ferroelectric LiNbO3 (R3c) was studied in HSE06@PBE, where its calculated energy band gap equals 5.46 eV. Measurements on it find a band gap of 4.0 eV (approximate).
beta-GaAlO3 (C2/m) was studied in HSE06@PBE, where its calculated energy band gap equals 4.76 eV. When GaAlO3 (alloy, R-3c) is measured, the band gap is 6.45 eV (film, XPS energy-loss onset).
A film, in (110) orientation, of AlAs (about 14 Å thick, with antimony in place of the outermost arsenic) was studied in revTPSS, where its calculated energy band gap equals 0.35 eV.
the ScAlN2(11-20) surface (P3m1) (film 10.0 angstroms in thickness) was studied in HSE06 hybrid DFT, where its calculated energy band gap equals 3.21 eV.
Within r2SCAN+D4, BiTeI (P63mc) is found to have a calculated energy band gap of 1.51 eV. As measured, BiTeI (trigonal polar layered, P3m1) has a band gap of 0.36 eV (optical spectroscopy).
Within DFT (PBE), the (10-11) surface of Co6MoSi6 (P6/mmm) (11.0 Å film) is found to have a calculated energy band gap of 0.00 eV.
the TaPbS2(11-20) surface (P63/mmc) (film 4.9 angstroms in thickness) was studied in DFT-LDA, where its calculated energy band gap equals 0.00 eV. When bulk TaPbS2 (P63/mmc) is measured, the band gap is 0 eV (a metal, no gap).
the MgBi2TiO6(11-20) surface (R-3) (film 5.6 angstroms in thickness) was studied in DFT (PBEsol), where its calculated energy band gap equals 3.11 eV.
L1₀-ordered AuAg was studied in DFT (PBEsol), where its calculated energy band gap equals 0.00 eV.
the LaPtIn(10-10) surface (P-62m) (film 13.2 angstroms in thickness) was studied in r2SCAN meta-GGA, where its calculated energy band gap equals 0.00 eV. In the lab, bulk LaPtIn (P-62m) shows a band gap of 0 eV (a metal, no gap).
Within PBE0, Sr2TiSnO6 (Fm-3m) is found to have a calculated energy band gap of 5.62 eV.
Al3GaAs4 (P-43m) was studied in HSE06 hybrid DFT, where its calculated energy band gap equals 1.92 eV. As measured, Ga0.25Al0.75As (alloy, F-43m) has a band gap of 2.0 eV (300 K, indirect, Schottky barrier photoresponse).
GeSc2S4 (I-4m2) was studied in DFT (PBE), where its calculated energy band gap equals 0.52 eV.
Mg4I5Br3 (Cm) was studied in PBE+D3(BJ), where its calculated energy band gap equals 3.64 eV.
YCoC2 (Amm2) was studied in DFT (PBE), where its calculated energy band gap equals 0.00 eV.
Within HSE06@PBE, SnGeO4 (P21/c) is found to have a calculated energy band gap of 2.44 eV.
Within revPBE+SOC, a film, in (001) orientation, of ZrNi (about 8 Å thick, with platinum in place of the outermost nickel) is found to have a calculated energy band gap of 0.00 eV.
Within DFT (PBE), the HfZrO4(100) surface (Pmmn) (film 5.3 angstroms in thickness) is found to have a calculated energy band gap of 2.50 eV.
Within RPBE, a film, in (001) orientation, of WSi2 (roughly 12 angstroms thick) is found to have a calculated energy band gap of 0.00 eV.
Within PBEsol+D3, the (100) surface of HgMg2SeTe2 (Imm2) (4.5 Å film) is found to have a calculated energy band gap of 2.25 eV.
The (10-10) surface of dhcp Co (P63/mmc) (8.6 Å film) was studied in DFT-LDA, where its calculated energy band gap equals 0.00 eV. When bulk Co (A1, Fm-3m) is measured, the band gap is 0 eV (metallic, no gap).
A film, in (001) orientation, of AgCl (roughly 11 angstroms thick) was studied in DFT (PBEsol), where its calculated energy band gap equals 0.95 eV.
Within GLLB-SC, the (001) surface of γ-SnF2 (P41212) (6.2 Å film) is found to have a calculated energy band gap of 4.98 eV.
The (0001) surface of dhcp Al (P63/mmc) (16.5 Å film) was studied in DFT-LDA, where its calculated energy band gap equals 0.00 eV. In the lab, bulk Al (phase not stated) shows a band gap of 0 eV (a metal, no gap).